B1 ScSb, +2% uniaxial deformation along [001]
functional: revPBE
volume per atom: 26.3 Å³ per atom
experimental value: unstrained ScSb (Fm-3m): volume 24.87 Å³/atom (diffraction)

F4 Mg1 Mn1 (Cmmm), +2% uniaxial deformation along [010]
functional: DFT (PBE)
volume per atom: 12.7 Å³ per atom

fluorite-type AuIn$_2$
functional: DFT (PBEsol)
volume per atom: 23.3 Å³ per atom
experimental value: volume 22.91 Å³/atom (diffraction)

InGa3Al2P2As4 (P1)
functional: GFN1-xTB (tight binding)
volume per atom: 23.0 Å³ per atom

Ge2 Se1 Te1 (R$\bar{3}$m)
functional: DFT (PBEsol)
volume per atom: 23.6 Å³ per atom

O3 Pd1 Sr2 (Immm), -0.75% (100) biaxial strain
functional: r2SCAN meta-GGA
volume per atom: 15.0 Å³ per atom
experimental value: unstrained O3 Pd1 Sr2 (Immm): volume 15.05 Å³/atom (diffraction)

Sn2GeSiO8 (Cmmm), -1% biaxial strain in the (010) plane
functional: DFT (PBEsol)
volume per atom: 10.2 Å³ per atom

K2 Nb1 O6 Ta1 (P4/mmm), +1% (001) biaxial strain
functional: DFT (PBE)
volume per atom: 13.2 Å³ per atom

O6 Pb2 Ti1 Zr1 (P4mm), -2.4% (110) biaxial strain
functional: PET-MAD-S 1.6+D3(BJ) (machine-learned potential)
volume per atom: 13.1 Å³ per atom

Ag2 Ga2 S3 Se1 (P1), P1-type order, 58% pairs of dissimilar atoms
functional: MACE-MPA-0 (machine-learned potential)
volume per atom: 23.3 Å³ per atom

In1 N3 Sc2 (P$\bar{3}$m1), 1.5 GPa
functional: revPBE
volume per atom: 12.2 Å³ per atom

Cs2 F2 H2 Mg1 (I4/mmm), +1.5% uniaxial deformation along [001]
functional: DFT-LDA
volume per atom: 17.8 Å³ per atom